First-principles data

With r²SCAN+rVV10, we obtain for alpha-niobium dioxide an isotropic shear modulus of 90.6 GPa, an effective isotropic Young modulus Y of 242 GPa, an effective isotropic Poisson ratio of 0.334, a C11 of 408 GPa, a C12 of 123 GPa and a C13 of 182 GPa. As measured, it has a shear modulus of 97.19 GPa (tetragonal, 296 K, Hill average from single-crystal constants, ultrasonic pulse), a Poisson's ratio of 0.319 (tetragonal, 296 K, Hill average from single-crystal constants, ultrasonic pulse), a C11 of 433 GPa (single crystal, 293 K), a C12 of 93 GPa (low-temperature phase (distorted rutile), at low temperature) and a C13 of 173 GPa (295 K, ultrasonic velocities).